Computed values

Compound  Symmetry  Case  Theory  Remark  Result  expt.
orthorhombic aluminum tetraoxycarbide  No. 36  +0.5% [100] uniaxial strain  r²SCAN  -  median energy of optical transitions 9.761 eV; strain energy per atom 0.209 meV per atom; uniaxial stress (tension positive) 1.157 GPa  -
rhombohedral Cd₆BeS₇  No. 146  -  HSE  -  effective mass of electrons 0.19 m_0  -
tetragonal Ti₂ZrMoO₈  No. 89  P = 4.5 GPa  SCAN  -  net spin moment 0.2 μB/atom  -
trigonal MoGe₃S₄Se₄  No. 156  -  rev-vdW-DF2  -  density of states N(E) averaged over approximately E_F ± 0.4 eV 0.378 states/eV per atom  -
orthorhombic Sn₂SeTe  No. 31  -  SCAN  doubtful: it includes the strain energy of another functional's geometry  ΔH_f -0.3 eV atom⁻¹  -
zinc blende ZnS  -  -  HSE  -  ΔH_f -0.9 eV atom⁻¹  formation enthalpy = -202.9 kJ/mol, or -1.051 eV/atom (sphalerite, 298 K)
tetragonal Bi₈CoZnRh₂  No. 139  -  HSE  without LO-TO splitting  highest-frequency Γ mode without LO–TO splitting 139 1/cm  -
rhombohedral Ga₅As₂Sb₃  No. 160  -  vdW-DF  -  density of states N(E) averaged over approximately E_F ± 0.2 eV 0.049 states/eV per atom  -
ideal β-cristobalite silicon dioxide  -  +1.5% [111] uniaxial strain  Tersoff (force field)  -  atomic volume 18 A^3/atom  unstrained SiO2 (Fd-3m): volume = 15.04 Å³/atom (diffraction)
rhombohedral CB₄Cl₆O  No. 160  +1.5% [112̄0]/[0001] shear strain  r²SCAN+D3(BJ)  -  calculated direct band gap 4.557 eV  -
monoclinic Nb₂Hf₂B₃  No. 12  lattice fixed to that of Hf₂Nb₂C₃  r²SCAN  -  ⟨d_NN⟩ 2.222 Å; average of the 6 shortest interatomic distances from the B site 2.269 Å  -
cubic Ag₃V  No. 221  -  SevenNet-0 (machine-learned potential)  -  ΔH_f 0.3 eV atom⁻¹  -
Mg2HgZn2Te5  R3m  -  AK13  -  effective mass of electrons 0.20 m_0  -
trigonal PtFeF₆  No. 163  -  MACE-MPA-0 (machine-learned potential)  -  lowest zone-centre optic mode frequency (negative when imaginary) 23.70 1/cm  -
tetragonal Nb₂ZrCaO₈  No. 119  -  HSE  -  photon energy at which the absorption coefficient reaches 10 μm⁻¹ 5.865 eV; reflectance at 589 nm 11.01 %; real part of the complex refractive index at 589 nm 1.993; absorption index k at 589 nm 0.000; real part of the complex refractive index at 193 nm 2.762; absorption index k at 193 nm 0.478  -
Sb3AsSe3  R-3m  on the lattice of Sb3AsTe3  r²SCAN+D3(BJ)  -  density of states N(E) averaged over approximately E_F ± 0.4 eV 0.134 states/eV per atom  -
tetragonal Cd₇STe₆  No. 119  -  HSE  -  calculated direct band gap 1.463 eV  -
rhombohedral Pt₆Pd  No. 166  -  GGA-PBEsol  -  atomic volume 15 A^3/atom  -
tetragonal IrV₇  No. 139  -  DFT-LDA  -  atomic volume 13 A^3/atom  -
orthorhombic Cu₂BaSiTe₄  No. 23  -  rev-vdW-DF2  doubtful: it includes the strain energy of another functional's geometry  ΔH_f -0.4 eV atom⁻¹  -
trigonal Zr₃VSe₅Te₃  No. 156  lattice fixed to that of VPt₃Se₅Te₃  PBEsol+DMFT  -  highest long-lived on-site d-electron moment in the paramagnetic (PM) phase 1.803 μB; maximum instantaneous local moment of a d shell 2.402 μB; mass enhancement m*/m 3.101  -
tetragonal AgEuTeF  No. 129  -  SevenNet-l3i5 (machine-learned potential)  without LO-TO splitting  highest-frequency Γ mode without LO–TO splitting 235 1/cm  -
LiZrRhSn  F-43m  -  HSE  -  atomic volume 16 A^3/atom  -
trigonal InScSi₂  No. 164  -  GGA-PBEsol  without LO-TO splitting  highest-frequency Γ mode without LO–TO splitting 365 1/cm  -
monoclinic Gd₆GeTe₃Se₂  No. 12  -  MACE-MPA-0 (machine-learned potential)  not the ground state  isotropic shear modulus μ (Hill approximation) 33.61 GPa; VRH Young's modulus 84.54 GPa; Poisson's ratio from the Hill-averaged bulk and shear moduli 0.258; longitudinal sound velocity v_l (polycrystalline) 3.656 km/s; transverse elastic wave velocity in the polycrystal 2.090 km/s; θ_D from the mean sound velocity 227.7 K  -
tetragonal Ga₅IrZr  No. 123  (001) biaxial strain, ε = +2%  DFT-LDA  -  calculated band-gap energy 0.0 eV  -
orthorhombic IrUSi  No. 62  -  GGA-PBEsol  -  cell parameter a 6.614 Å; b-axis lattice constant 4.225 Å; unit-cell edge length c 7.439 Å; ρ 14.65 g/cm^3; ⟨d_NN⟩ 2.589 Å; smallest first-neighbour distance of uranium 2.811 Å  -
Al6C3N2  R-3m  at 3 GPa  GGA-PBEsol  -  atomic volume 11 A^3/atom  Al6C3N2 (R-3m) at ambient pressure: volume = 11.08 Å³/atom (diffraction)
tetragonal Ni₂PdPtMn₂  No. 123  P = 4 GPa  PBEsol+SOC  -  net spin moment 1.5 μB/atom  -
TlNiGaF6  P312  -  GGA-PBEsol  -  atomic volume 16 A^3/atom  -
orthorhombic HgZn₃Se₄  No. 25  Pmm2 ordering  GGA-PBEsol  -  atomic volume 24 A^3/atom  -
rhombohedral AlRu₄Nb₂Ti  No. 160  R3m-ordered, unlike-pair fraction 25%  r²SCAN  -  density of states N(E) averaged over approximately E_F ± 0.4 eV 0.551 states/eV per atom; total energy with respect to the R3̄m configuration with 100% unlike-atom pairs 10.76 meV per atom  -